Simulation summary

HfPtS₂Se₂ (P3m1, #156) by PBE+D3(BJ) -> volume per atom 21.7 Å³/atom
Pt₃Al₇ (Im3̄m, #229), -3% biaxial strain in the (110) plane by PET-MAD-S 1.6 (machine-learned potential) -> volume per atom 16.4 Å³/atom
La2TiFeO6 (P4/mmm) by PBE -> volume per atom 12.1 Å³/atom
ordered Ta₀.₂₅Nb₀.₇₅O₂ (C2/m, #12), -1% uniaxial strain along [100] by MACE-MPA-0 (machine-learned potential) -> volume per atom 12.2 Å³/atom
VSnS₄ (P2/m, #10), +1.6% uniaxial strain along [001] by PBE+D3(BJ) -> volume per atom 19.6 Å³/atom
monoclinic WO₃ (P2₁/c, #14) by PET-OMat-S (machine-learned potential) (remark: doubtful) -> volume per atom 14.3 Å³/atom [experiment: volume 13.24 Å³/atom (diffraction)]
BiGaO₃ (R3c, #161), -0.75% biaxial strain in the (0001) plane by PBEsol -> volume per atom 11.9 Å³/atom
ordered HgS₀.₅Se₀.₅ (P3m1, #156), +2.4% biaxial strain in the (0001) plane by PBE -> volume per atom 29.6 Å³/atom